Simulation summary

| formula | space group | case | theory | remark | volume [Å³ per atom] | expt. |
|---|---|---|---|---|---|---|
| HfNb7C2N6 | No. 25 | at 10 GPa | PET-MAD-S 1.6 (machine-learned potential) | - | 10.6 | - |
| CsRbPb2Cl6 | No. 123 | - | PET-OMat-S+D3(BJ) (machine-learned potential) | - | 36.1 | - |
| CdZn5O6 | P3m1 | - | MACE-MPA-0 (machine-learned potential) | - | 13.1 | - |
| Ga2AlN3 | No. 8 | - | PBEsol+D3 | - | 11.3 | - |
| Cu2CaGeTe4 | I-42m | at 4 GPa | GGA-PBEsol | - | 24.2 | - |
| tetragonal BaTiO3 | P4mm | - | GGA-PBEsol | - | 12.8 | volume = 12.85 Å³/atom (diffraction) |
| In2GaAlN4 | Pc | +1.6% biaxial strain in the (001) plane | GFN1-xTB (tight binding) | - | 15.0 | - |
| SrCaRu2O6 | No. 121 | +0.5% biaxial strain in the (001) plane | SevenNet-l3i5 (machine-learned potential) | - | 12.2 | - |
| ordered W0.75Mo0.25 | No. 2 | - | GGA-PBEsol | - | 15.6 | - |
| Ga3B3N5As | No. 8 | - | MACE-MPA-0 (machine-learned potential) | - | 11.6 | - |
| Sc3NSe3 | No. 189 | -1.5% uniaxial strain along [11-20] | GGA-PBEsol | - | 19.3 | - |
| Ag2TaNbO6 | No. 146 | +2.4% biaxial strain in the (11-20) plane | CHGNet 0.3.0 (machine-learned potential) | - | 13.1 | - |
| ordered InTe0.5Se0.5 | No. 123 | - | MACE-MPA-0 (machine-learned potential) | - | 26.4 | - |
| LiVO2 | No. 123 | - | LAK | not the ground state; doubtful | 8.8 | - |
| Sc2InGaO6 | No. 187 | - | TPSS | - | 12.2 | - |
| WGeSi | No. 107 | -3.6% uniaxial strain along [110] | PET-OMat-S (machine-learned potential) | - | 14.2 | - |
| Sn2Si5C2Ge5 | No. 160 | -1% uniaxial strain along [0001] | PET-MAD-S 1.6 (machine-learned potential) | - | 19.7 | - |
| SnZnO2 | Imma | - | rev-vdW-DF2 | - | 17.3 | - |
| Na3PS2Se2 | No. 42 | - | r²SCAN | - | 23.0 | - |
| ordered Mg0.5Zn0.5O | No. 156 | P3m1 order with 17% unlike pairs | SevenNet-0 (machine-learned potential) | - | 12.3 | - |
| IrCuF8 | No. 44 | -0.75% uniaxial strain along [100] | GGA-PBEsol | - | 13.3 | - |
| WVN2 | C2/c | - | r²SCAN | - | 9.4 | - |
| In5AlN4P2 | No. 8 | +1.2% uniaxial strain along [100] | MACE-MPA-0+D3(BJ) (machine-learned potential) | - | 17.3 | - |
| HgMnTe2 | Cm | - | GGA-PBE | - | 34.2 | - |
| Ba3ZrTi2O9 | No. 35 | - | PET-OMat-S (machine-learned potential) | - | 14.1 | - |
| ordered In0.5Ga0.5Sb | No. 156 | -1.2% biaxial strain in the (10-10) plane | DFT-LDA | - | 30.3 | - |
| CoPd | No. 227 | - | MEAM (force field) | - | 13.1 | - |
| InGaSeTe | Ima2 | -0.75% biaxial strain in the (001) plane | MACE-MPA-0 (machine-learned potential) | - | 29.3 | - |
| AlB3N3As | No. 25 | - | PBE+D3(BJ) | - | 11.7 | - |
| ordered Sn0.5Ge0.5Te | No. 12 | - | r²SCAN | - | 29.7 | - |
| AuBe | Pm-3m | - | TPSS | - | 12.8 | AuBe (P213): volume = 12.71 Å³/atom (diffraction) |
| bismuth antimonide | No. 225 | - | GGA-PBEsol | - | 31.0 | - |